Simulation summary

The (100) surface of BaSrCrO4 in P21/m (11.1 Å film) was studied in HSE, where its calculated energy gap equals 2.6 eV.
The (11-20) surface of La2PtAl in R3m, No. 160 (11.3 Å film) was studied in HSE, where its calculated energy gap equals 0.0 eV.
Within r2SCAN+D3(BJ)-ATM, Hf3PtSe8 in C2/m, No. 12 is found to have a calculated energy gap of 0.6 eV.
Within HISS+SOC, the (001) surface of SrLaAgSe3 in P2_1/m, No. 11 (9.7 Å film) is found to have a calculated energy gap of 2.4 eV.
The (110) surface of ordered Hf0.25Ti0.75Si in Pmc2_1, No. 26 (8.3 Å film) was studied in HSE, where its calculated energy gap equals 0.0 eV.
CoMnVS4 in Cm, No. 8 was studied in PBEsol+DMFT, where its calculated energy gap equals 0.0 eV.
The (010) surface of AlNbO4 in P2_12_12, No. 18 (4.9 Å film) was studied in GW (G0W0 from r2SCAN), where its calculated energy gap equals 5.6 eV.
The (100) surface of NaAg4Cl5 in I4/mmm, No. 139 (3.9 Å film) was studied in GGA-PBEsol, where its calculated energy gap equals 1.9 eV.
ordered Mg0.5Cd0.5Te in C2/m, No. 12 was studied in HSE, where its calculated energy gap equals 0.0 eV.
The (11-20) surface of Sc2HfIr2 in P-3m1, No. 164 (6.7 Å film) was studied in vdW-DF3-opt2, where its calculated energy gap equals 0.0 eV.
FeAsSb in P2/m, No. 10 was studied in MS0 (remark: doubtful: so small a gap may close between the k-points), where its calculated energy gap equals 0.0 eV.
SrLaF5 in P4/mmm was studied in r²SCAN, where its calculated energy gap equals 6.1 eV.
Within r²SCAN, a film, in (100) orientation, of BaRuIrAs2 (about 8 Å thick) is found to have a calculated energy gap of 0.0 eV.
A film, in (101) orientation, of Hf3Ru2Pd (about 12 Å thick ({310} on the underlying cubic axes)) was studied in HSE12s, where its calculated energy gap equals 0.0 eV.
When BaGe3 (I4/mmm) is measured, the band gap is 0 eV (a metal, no gap). tI32-BaGe3 was studied in HSEsol, where its calculated energy gap equals 0.0 eV.
Experimentally, PtSe2 (1T trilayer, P-3m1) has a band gap of 0.0 eV (few layers, film, 3 layers, 20 K, scanning tunneling spectroscopy). A freestanding sheet of PtSe2 in R-3m, No. 166 (2 layers) was studied in r2SCAN+rVV10, where its calculated energy gap equals 1.0 eV.
Within HSE, Ti5Ni3 in Im-3m is found to have a calculated energy gap of 0.0 eV.
Y3LuS3O4 in Amm2, No. 38 was studied in HSE, where its calculated energy gap equals 3.1 eV.
ordered Cd0.5Zn0.5Te in I-42d, No. 122 was studied in HSE, where its calculated energy gap equals 1.8 eV.
Within M08-SO, ordered Ba0.5Sr0.5TlI3 in R3, No. 146 is found to have a calculated energy gap of 6.0 eV.
TiMnFePt in F-43m, No. 216 was studied in r²SCAN, where its calculated energy gap equals 0.0 eV.
Within r²SCAN, Hf2MnRh in Fm-3m is found to have a calculated energy gap of 0.0 eV.
Within HSE, the (100) surface of TiSiC2 in P-4m2, No. 115 (4.8 Å film) is found to have a calculated energy gap of 0.0 eV.
Mg2ZnO3 in Ama2, No. 40 was studied in GGA-PBEsol, where its calculated energy gap equals 2.0 eV.